DFT results

zinc-blende MgSe (F-43m)
functional: HSE06
mean atomic volume: 26.3 A^3/atom

Cs3Li2I5 (Imm2)
functional: r²SCAN
formation energy per atom: -1.75 eV atom⁻¹

InAlTe3 (P21/m, monoclinic), constrained to the BiAlTe3 lattice
functional: PET-OMAD-S+D3(BJ) (machine-learned potential)
remark: without LO-TO splitting
maximum zone-center phonon frequency (no LO-TO splitting): 367 1/cm

Ge3Si (Pmma), -3% biaxial strain in the (010) plane
functional: rVV10
remark: without LO-TO splitting
maximum zone-center phonon frequency (no LO-TO splitting): 392 1/cm

Cu2Ga2STe3 (C2, monoclinic), shear strain of +5.4% between the [100] and [010] directions
functional: MS1
strain energy E_s: 9.650 meV per atom
shear stress component: 2.216 GPa

La2GaGe (Fm-3m, cubic)
functional: SevenNet-l3i5 (machine-learned potential)
mean atomic volume: 26.6 A^3/atom

ordered GeS1.5Se0.5 (Pm, monoclinic), (100) in-plane biaxial strain of -1%
functional: r2SCAN+rVV10
cell length a: 6.016 Å
unit-cell parameter b: 3.428 Å
cell length c: 5.923 Å
calculated density: 4.356 g/cm3
⟨d_NN⟩: 2.415 Å
shortest Ge nearest-neighbour distance: 2.386 Å

CaRuO4 (I41/a, tetragonal), (001) in-plane biaxial strain of +1%
functional: PBEsol
remark: without LO-TO splitting
maximum zone-center phonon frequency (no LO-TO splitting): 815 1/cm

PCl3 (phosphorus trichloride) (P63, hexagonal), under an applied pressure of 0.5 GPa
functional: LDA
mean atomic volume: 24.3 A^3/atom

Cs2Mg3Zr2S8 (P-1, triclinic)
functional: r²SCAN
formation energy per atom: -1.68 eV atom⁻¹

Pd2InTi (P4/mmm)
functional: r²SCAN
remark: without LO-TO splitting
maximum zone-center phonon frequency (no LO-TO splitting): 236 1/cm

Co2Ni3Ag (P4/mmm, tetragonal), (001) in-plane biaxial strain of -0.75%
functional: MGGAC
theoretical electronic band gap: 0.00 eV

CaSn2 (P-3m1, trigonal)
functional: PET-MAD-S 1.6 (machine-learned potential)
remark: without LO-TO splitting
maximum zone-center phonon frequency (no LO-TO splitting): 172 1/cm

ordered Mg0.75Cd0.25Se (Cmmm, orthorhombic)
functional: PBEsol
mean atomic volume: 20.8 A^3/atom

Au2Ga2Se3Te (R3m, rhombohedral)
functional: LDA+SOC
N(E) within ~0.2 eV of E_F: 0.361 states/eV per atom

Hf4GaC2Se (P-6m2)
functional: PBEsol+SOC
N(E) within ~0.2 eV of E_F: 0.218 states/eV per atom

TiIrPtNi (Pmmm)
functional: PBEsol
bulk elastic modulus: 268 GPa

Sr2In2O2Te3 (C2/m)
functional: PBEsol
remark: without LO-TO splitting
maximum zone-center phonon frequency (no LO-TO splitting): 498 1/cm

Ti2PtAl3 (Cmmm, orthorhombic)
functional: PBEsol
min. optical phonon freq. at Γ (imag. as negative): 112.8 1/cm
electron-phonon coupling constant λ: 0.288
electronic mean free path ℓ at 300 K: 5.530 nm

CsKLi2Te2 (P4mm, tetragonal)
functional: PBEsol
elastic tensor component C13: 11.59 GPa
elastic tensor component C33: 19.29 GPa
elastic tensor component C44: 6.73 GPa
Poisson's ratio (Hill): 0.263
longitudinal sound velocity v_l (polycrystalline): 2.763 km s⁻¹
transverse wave speed c_T in a polycrystalline solid: 1.567 km s⁻¹

HgAl2Se2 (R-3m, rhombohedral)
functional: PBEsol
remark: doubtful: it relaxed to a cell whose proportions differ from the given one's by over 8%
m_e*: 0.27 m_e

Sc2YAlO6 (R-3, rhombohedral)
functional: PBEsol
bulk elastic modulus: 157 GPa

Cs3H2F (Immm, orthorhombic), under an applied pressure of 1.5 GPa
functional: r²SCAN
cell length a: 4.259 Å
unit-cell parameter b: 6.036 Å
cell length c: 12.86 Å
calculated density: 4.215 g/cm3
⟨d_NN⟩: 2.991 Å
mean distance d_avg of the 6 nearest atoms from the Cs site: 3.021 Å

Ba4SbTe2Cl (I4/mmm, tetragonal)
functional: AM05
directionally averaged hole effective mass (harmonic mean): 0.368 m_e

NaAlSe2 (C2/c, monoclinic), (001) in-plane biaxial strain of -0.8%
functional: r²SCAN
min. optical phonon freq. at Γ (imag. as negative): 62.83 1/cm

YAuS2 (R-3m, rhombohedral)
functional: PBEsol
min. optical phonon freq. at Γ (imag. as negative): 62.66 1/cm

Be4TeO3 (P-43m, cubic)
functional: RPA@r2SCAN
formation energy per atom: -1.65 eV atom⁻¹

antifluorite potassium oxide
functional: PBEsol
remark: doubtful: two programs disagree under PBEsol
lattice thermal conductivity (κ_xx + κ_yy + κ_zz)/3 at 300 K: 3.479 W/(m·K)
κ_l,avg (300 K, no isotope scattering): 3.490 W/(m·K)

γ′-TaCo3, under biaxial strain of +1.5% in the (001) plane, other dimensions fixed
functional: rev-vdW-DF2
N(E) within ~0.2 eV of E_F: 0.975 states/eV per atom
⟨v_F⟩: 2.486 10⁵ m/s
strain energy E_s: 9.586 meV per atom
⟨σ_∥⟩ (tension positive): 8.241 GPa

Mg2Sc6CO (Fm-3m, cubic)
functional: PBEsol
cell length a: 9.020 Å
calculated density: 3.135 g/cm3
⟨d_NN⟩: 2.435 Å

Ti2CoAl (F-43m, cubic)
functional: PBEsol
remark: without LO-TO splitting
maximum zone-center phonon frequency (no LO-TO splitting): 343 1/cm

ordered Mg0.5Zn0.5O (P-3m1, trigonal), +0.5% uniaxial strain parallel to [0001]
functional: LDA
theoretical minimum direct band gap: 2.334 eV
experimental value: Mg0.5Zn0.5O (alloy, P63mc): band gap 4.5 eV (film)